formula & space group & system & theory & cell volume per atom [A^3/atom] & expt. \\
\hline
tetragonal AlMoV2 & #131 & - & MS1 & 14.2 & - \\
trigonal ordered Hf0.8Ti0.2S0.8Se1.2 & #156 & - & r2SCAN+rVV10 & 23.4 & - \\
trigonal AlGa4InN6 & #143 & - & r2SCAN meta-GGA & 11.9 & - \\
monoclinic SbAsTe3 & #6 & Pm ordering, 50% unlike pairs & DFT (PBEsol) & 31.0 & - \\
orthorhombic RhAs & #62 & -1.6% uniaxial strain parallel to [001] & DFT (PBEsol) & 15.2 & unstrained RhAs (Pnma): volume = 15.09 Å³/atom (diffraction) \\
YAlB2O6 & R-3 & - & HSE06 hybrid DFT & 9.7 & - \\
monoclinic NiPd2Fe & #10 & - & PET-OMat-S (machine-learned potential) & 13.0 & - \\
monoclinic Pt3Pd3Ge8 & #10 & - & r2SCAN meta-GGA & 17.5 & - \\